| Compound | Space group | System | Theory | Remark | Result | experiment |
|---|---|---|---|---|---|---|
| Mn2Al3Si2 | Cm | neutral Al self-interstitial, 35-atom host supercell, chemical potentials taken from the elemental phases | DFT (r2SCAN) | - | formation energy 0.41 eV | - |
| Ta5WCN5 | Pm | F substituting for N (site 1 of 5), 1 in 10 | DFT-PBEsol | - | density of states within about 0.4 eV of the Fermi level 0.284 states/eV per atom | - |
| Cd5SeS2Te2 | Cm | - | hybrid DFT (HSE06) | - | volume 29.8 Å³/atom | - |
| In4Ga3N7 | Cm | S substituting for N (site 6 of 7), 1 in 21 | DFT-PBEsol | - | substitution energy 0.28 eV | - |
| Ta4Pt | I4/m | (100) surface, 7.1 Å film | r²SCAN+D3(BJ)+SOC | - | calculated band gap 0.00 eV | - |
| TiNbMo2 | Fm-3m | - | DFT-PBEsol | - | formation energy -0.10 eV/atom | - |
| BaSr3Zn3F14 | P31m | - | DFT-PBEsol | doubtful | hole mass (harmonic mean over directions) 6.185 m_e | - |
| black P | - | - | LC-ωPBE | - | calculated widest gap near the Fermi level 4.705 eV; calculated gap between filled and empty levels 4.705 eV | band gap = 0.33 eV (black phosphorus (orthorhombic), 4.4 K, scanning tunneling spectroscopy) |
| Sr4SiGeO8 | F222 | - | DFT-PBEsol | - | electron effective mass 0.41 m_e | - |
| Y3PdAl3Si2 | P-62m | - | PET-OMat-S (machine-learned potential) | - | shear modulus (Hill average) 62.18 GPa; Young's modulus (Hill average) 152.6 GPa; elastic constant C11 157.4 GPa; elastic constant C12 56.36 GPa; elastic constant C13 58.09 GPa; elastic constant C33 178.8 GPa | - |
| Mg2Pt5Au | Pbam | neutral Mg monovacancy, 32-atom host supercell, chemical potentials taken from the elemental phases | DFT (r2SCAN) | - | formation energy 3.27 eV | - |
| Mg4Sc3Ag(110) slab | P4/mmm | thickness t = 7.4 Å | HISS | - | density of states within about 0.2 eV of the Fermi level 0.797 states/eV per atom | - |
| SrGaAlS4(101) slab | P4/nbm | thickness t = 9.2 Å | hybrid DFT (HSE06) | - | surface energy 0.68 J/m2 | - |
| ordered Mg0.75Cd0.25F2 | Cmmm | neutral F monovacancy (next to 3 Mg), 24-atom host supercell, chemical potentials taken from the elemental phases | SevenNet-l3i5 (machine-learned potential) | - | formation energy 5.81 eV | - |
| LaN2 | I4/mmm | - | PET-MAD-S 1.6 (machine-learned potential) | doubtful: the cell is unstable against strain in DFT | elastic constant C44 41.72 GPa; Poisson's ratio (Hill average) 0.303 | - |
| La2Ni3ZnSi4 | P-4m2 | neutral Si monovacancy (site 3 of 3), 30-atom host supercell, chemical potentials taken from the elemental phases | DFT-PBEsol | - | formation energy 2.84 eV | - |
| ordered Cd0.5Hg0.5S | - | (100)-cut slab, film thickness ~10 Å, {110}-oriented with respect to the parent cubic axes | DFT (LDA) | - | calculated band gap 0.87 eV | - |
| In3Se2S2(110) slab | C2/m | thickness t = 11.1 Å | BEEF-vdW | doubtful: it includes the strain energy of another functional's geometry | surface energy 0.38 J/m2 | - |
| In4NP3(11-20) slab | P3m1 | thickness t = 8.0 Å | hybrid DFT (HSE06) | - | electron affinity 4.12 eV | - |
| Au3Ag2Zn2 | C2/m | Mg substituting for Zn, site fraction 1/8 | DFT (r2SCAN) | - | density of states within about 0.4 eV of the Fermi level 0.244 states/eV per atom | - |
| β-Co | - | substitutional Ca, site fraction 1/27 | DFT-PBEsol | - | density of states within about 0.4 eV of the Fermi level 1.072 states/eV per atom; spin polarisation near the Fermi level -60.19 %; largest spin moment on one atom 1.674 μB | - |
| RbLi2F3(100) slab | I4/mmm | thickness t = 9.6 Å | WC | - | ionization potential 6.77 eV | - |
| HfTiZn2 | Fm-3m | In substituting for Zn, 1 in 16 | DFT-PBEsol | - | density of states within about 0.4 eV of the Fermi level 0.643 states/eV per atom | - |
| rutile SnO2(101) slab | - | thickness t = 8.0 Å | rigid-ion Morse (force field) | - | surface energy 2.02 J/m2 | - |